Compound & Space group & Case & experimental value & Functional & Calculated smallest direct gap [eV] \\
\hline
ordered RuSi$_{0.5}$Ge$_{0.5}$ & P2$_{1}$, no. 4 & - & RuSi0.5Ge0.5 (alloy, P213): band gap = 0.2 eV (electrical transport) & HSE06 hybrid DFT & 0.797 \\
lanthanum aluminum indium oxide La$_{4}$Al$_{3}$InO$_{12}$ & P-1, no. 2 & - & - & DFT (PBEsol) & 4.413 \\
sodium silver aluminum fluoride NaAg$_{2}$AlF$_{6}$ & Fm-3m, no. 225 & - & - & DD-r2SCANH & 7.144 \\
Ge$_{2}$SSe$_{2}$Sn$_{2}$Te & Cm, monoclinic & P = 1 GPa & - & r2SCAN+rVV10 & 0.563 \\